rigid-ion Morse (force field) run on tetragonal BTO (space group #99), biaxial ε_∥ = +1.6%, (100) plane (remark: doubtful; without LO-TO splitting) finished: highest optical phonon frequency at Γ = 644 cm-1; vs experimental value: unstrained BaTiO3 (P4mm): highest zone-centre phonon 515 cm⁻¹ (single crystal, Raman)
GGA-PBE run on hexagonal Ge3Si3N8 (space group #174), at 10 GPa finished: calculated E_g (direct) = 3.471 eV
GGA-PBEsol run on beta-manganese dioxide, under uniaxial strain of -1% in the [001] direction finished: atomic volume = 9.0 Å3/atom; vs experimental value: unstrained MnO2 (P42/mnm): volume 9.30 Å³/atom (diffraction)
GGA-PBEsol run on ScMoMnCo (space group P4mm) finished: density ρ = 7.643 g/cm3, average nearest-neighbor distance ⟨d_NN⟩ = 2.562 angstrom, unit-cell parameter a = 2.991 angstrom, c-axis length = 6.185 angstrom, mean bond length between the Mo site and its 8 nearest neighbours = 2.537 angstrom